Q: What does HSE06 give for CoNiZn2 in P4/mmm, No. 123?
A: The volume is 12.5 Å³ per atom.

Q: What does EAM (force field) give for TaMo4 in I4/m, No. 87 (biaxially strained by +1.2% in the (001) plane)?
A: The energy relative to the unstrained cell is 6.088 meV/atom and the mean in-plane stress, positive in tension is 5.022 GPa.

Task: estimate the PBEsol result for LiBeBi in P6_3mc, No. 186.
Answer: lowest optical phonon at the zone centre (negative if imaginary) 64.46 cm⁻¹

Task: estimate the r2SCAN result for MgIn2SnAs4 in I-42m, No. 121 (at 0.5 GPa).
Answer: volume 27.8 Å³ per atom

Q: What does PBEsol give for LaIrAsO in P4/nmm?
A: The elastic constant C33 is 123.8 GPa, the elastic constant C44 is 55.78 GPa, the Poisson's ratio (Hill average) is 0.271, the longitudinal speed of sound in a polycrystal is 4.436 km/s, the transverse speed of sound in a polycrystal is 2.486 km/s and the elastic Debye temperature is 316.7 K.

Q: What does PBE0 give for CdZnSSe in Pmm2, No. 25 (biaxially strained by +2.4% in the (001) plane)?
A: The computed smallest direct gap is 2.674 eV.
When Cd0.5Zn0.5S0.5Se0.5 (wurtzite, P63mc) is measured, the band gap is 2.43 eV (film, 300 K, optical transmission).

Task: estimate the HSE06 result for Ca6S5Se in C2/m, No. 12 (at 2 GPa).
Answer: computed band gap 3.25 eV

Q: What does mBEEF give for CdZn4Se4Te in Imm2, No. 44 (at 1 GPa)?
A: The computed smallest direct gap is 1.342 eV.

Q: What does PET-MAD-S 1.6 (machine-learned potential) give for orthorhombic PtSi in Pnma (+2.25% shear strain between [010] and [100]) (remark: without LO-TO splitting)?
A: The highest zone-center phonon is 382 cm⁻¹.

Q: What does LDA give for Mg2In2S2Se3 in P-3m1, No. 164?
A: The hole mass (harmonic mean over directions) is 0.466 m_e.

Task: estimate the vdW-DF2 result for SrCdOTe in P6_3mc, No. 186.
Answer: hole mass (harmonic mean over directions) 0.292 m_e, shear modulus (Hill average) 18.40 GPa, Young's modulus (Hill average) 47.96 GPa, elastic constant C11 71.06 GPa and elastic constant C12 32.25 GPa

Q: What does LDA give for Sc2SbSe in R-3m, No. 166?
A: The lowest optical phonon at the zone centre (negative if imaginary) is 150.0 cm⁻¹.

Task: estimate the PBEsol result for Sn7PbO12 in P1.
Answer: volume 14.2 Å³ per atom

Task: estimate the rVV10 result for SiBr2Cl in C2/m, No. 12 (at 1.5 GPa).
Answer: volume 28.4 Å³ per atom

Q: What does PBEsol give for Mo3Rh2Pt in P4/mmm, No. 123?
A: The volume is 14.5 Å³ per atom.

Task: estimate the r2SCAN result for T′-La2CuO4 in I4/mmm (+2% biaxial strain in the (110) plane) (remark: without LO-TO splitting).
Answer: highest zone-center phonon 479 cm⁻¹
In the lab, unstrained La2CuO4 (Cmce) shows a highest zone-centre phonon of 684 cm⁻¹ (10 K, infrared reflectance with Kramers-Kronig analysis).

Task: estimate the BEEF-vdW result for Sr3Cr2O6 in I4/mmm, No. 139 (remark: doubtful: it includes the strain energy of another functional's geometry).
Answer: formation energy -2.51 eV per atom

Task: estimate the MACE-MPA-0 (machine-learned potential) result for MgCu2SnTeSe3 in Cm.
Answer: volume 26.1 Å³ per atom

Task: estimate the HSE06 result for Ru3RhSn8 in P422, No. 89.
Answer: volume 19.3 Å³ per atom

Task: estimate the r2SCAN result for ScPtCuIn in F-43m.
Answer: formation energy -0.73 eV per atom

Q: What does HSE06 give for Sc4Zn3Ga in R-3m, No. 166?
A: The density of states within about 0.2 eV of the Fermi level is 0.560 states/eV per atom.

Q: What does LDA give for C11b HfPd2?
A: The density of states within about 0.2 eV of the Fermi level is 0.621 states/eV per atom and the mean Fermi velocity is 4.100 10⁵ m/s.

Task: estimate the SOGGA11 result for Ca3PtO4 in I4/mmm, No. 139 (remark: doubtful).
Answer: hole mass (harmonic mean over directions) 1.940 m_e

Q: What does CHGNet 0.3.0 (machine-learned potential) give for L12 Ni3Ge in Pm-3m, No. 221 (biaxially strained by -4.5% in the (111) plane)?
A: The volume is 11.0 Å³ per atom.